Calculated properties

compound, symmetry, case, functional, remark, result, measured
HfZr3S8, P-4m2, -, HSE06@PBE, -, calculated band gap 1.9 eV, -
ZrGeSiO6, P2, at 5 GPa, rigid-ion Morse (force field), -, volume 18 Å³/atom, -
wurtzite ZnS, P63mc, -1% biaxial strain in the (10-10) plane, HSE06@PBE, -, calculated smallest direct gap 3.259 eV, "unstrained ZnS (2H, P63mc): band gap 3.91 eV (2 K, gap at Gamma)"
NiCu5, C2/m, +2% isotropic strain within the (001) plane, DFT-r2SCAN, -, lattice constant a 4.442 Å; lattice constant b 7.705 Å; lattice constant c 4.307 Å; density 9.018 g/cm³; mean distance to the nearest neighbour 2.504 Å; shortest distance from Ni to its first shell of neighbours 2.500 Å, -
LuSbP, C2, -, DFT-PBEsol, -, density 8.293 g/cm³; mean distance to the nearest neighbour 2.695 Å; lattice constant a 5.604 Å; lattice constant b 5.478 Å; lattice constant c 17.10 Å; β of the conventional cell 90.51 °, -
Pb2HgS3, P-3m1, -, rSCAN, -, calculated smallest direct gap 0.730 eV, -
CdSiAs2, I-42d, fixed ZnSiAs2 cell, DFT-PBE, without LO-TO splitting, highest zone-center phonon 419 cm-1, -
InTaAs2I2, Pm, at 1 GPa, PET-MAD-S 1.6+D3(BJ) (machine-learned potential), -, volume 27 Å³/atom, -
PdPt3SiGe3, Pm, -0.5% isotropic strain within the (001) plane, DFT-PBEsol, -, "density of states within about 0.2 eV of the Fermi level 0.277 states/eV per atom; energy relative to the unstrained cell 0.663 meV/atom; mean in-plane stress, positive in tension -1.146 GPa", -
wurtzite AlSb, -, -, PET-OMat-S (machine-learned potential), -, volume 30 Å³/atom, AlSb (F-43m): volume 28.86 Å³/atom (diffraction)
A15 V3Si, Pm-3n, -2% biaxial strain in the (001) plane, DFT-PBE, -, "density of states within about 0.2 eV of the Fermi level 1.302 states/eV per atom; energy relative to the unstrained cell 6.820 meV/atom; mean in-plane stress, positive in tension -5.974 GPa", -
SiO2, Pna21, +3% [001] uniaxial strain, DFT-PBE, -, longest distance from O to its first shell of neighbours 1.626 Å; mean transverse strain -0.152 %, -
Y2VN2O2, P-6m2, at 2.5 GPa, DFT-PBEsol, -, density of states within about 0.2 eV of the Fermi level 0.445 states/eV per atom; spin polarisation near the Fermi level 82.83 %; largest spin moment on one atom 0.536 μB, -
GeCO4, C2, fixed SiCO4 cell, HSE06@PBE, -, calculated band gap 4.6 eV, -
PbGe11, P3m1, -, PET-OMAD-S (machine-learned potential), -, lowest optical phonon at the zone centre (negative if imaginary) 23.68 cm⁻¹, -
GeSiO4, P321, "+2% equibiaxial strain in (0001), other strain components zero", DFT-PBEsol, doubtful, hole mass (harmonic mean over directions) 2.193 m_e, -
Sr2CaMoO6, Fm-3m, at 1.5 GPa, DFT-PBEsol, doubtful, hole mass (harmonic mean over directions) 1.576 m_e, -
In2Ga3As5, R3m, -, PET-MAD-S 1.6+D3(BJ) (machine-learned potential), -, volume 25 Å³/atom, -
HfGe2SiO8, Pmm2, fixed HfGe2TiO8 cell, PBE+D3(BJ), -, mean distance to the nearest neighbour 1.870 Å; mean distance from the Si site to its 4 nearest neighbours 1.832 Å, -
cubic pyrochlore Ca2Ta2O7, -, -, revTPSS, -, hole mass (harmonic mean over directions) 1.632 m_e, -
Mn2OS, P-4m2, -, PET-OMat-S (machine-learned potential), -, lowest optical phonon at the zone centre (negative if imaginary) 129.8 cm⁻¹, -
SnCSi2O8, C2, -, PBE0@PBE, -, calculated band gap 5.5 eV, -
LuSc2N3, Immm, +2.4% uniaxial strain along [001], DFT-PBE, without LO-TO splitting, highest zone-center phonon 524 cm-1, -
SnGe2SiO8, Imm2, +3% isotropic strain within the (100) plane, DFT-PBEsol, -, longest distance from Si to its first shell of neighbours 1.904 Å; strain normal to the (100) plane -1.228 %, -